Compound  Space group  System  Theory  Volume [Å³/atom]  experiment
N2 Pb1 Si1  I-42d, no. 122  -  MS0  13.5  -
HfZr3Ga4  Cm  -  r2SCAN  19.0  -
Mg4TaPN6  Cm  -  PBEsol  12.1  -
As1 Ba1 Ge1 Rh2  I4mm, no. 107  -  PBEsol  20.8  -
Ni3 Pd1 Si2  P4mm, no. 99  -  MACE-MPA-0 (machine-learned potential)  12.2  -
Ni2 Ru1 Ti1  P4/mmm, no. 123  -  MACE-MPA-0 (machine-learned potential)  12.7  -
tetragonal SiS2  I-42d  +0.8% biaxial strain in the (100) plane  MACE-MPA-0 (machine-learned potential)  23.5  unstrained SiS2 (I-42d): volume 21.34 Å³/atom (diffraction)
Mg1 S3 Zn2  P3m1, no. 156  -  PET-MAD-S 1.6 (machine-learned potential)  20.6  -
Ba1 Co2 Ge1 P1  I4mm, no. 107  -  PBEsol  18.0  -
ordered Sc0.25Ga0.25Al0.5N  Cmmm, no. 65  uniaxial [100] strain of +1.5%  r2SCAN  9.5  -
LaAuO  P4/nmm  -  SevenNet-l3i5+D3(BJ) (machine-learned potential)  20.1  -
Ag1 Au2 Ge1 Sr1  Imm2, no. 44  -  PBEsol  21.5  -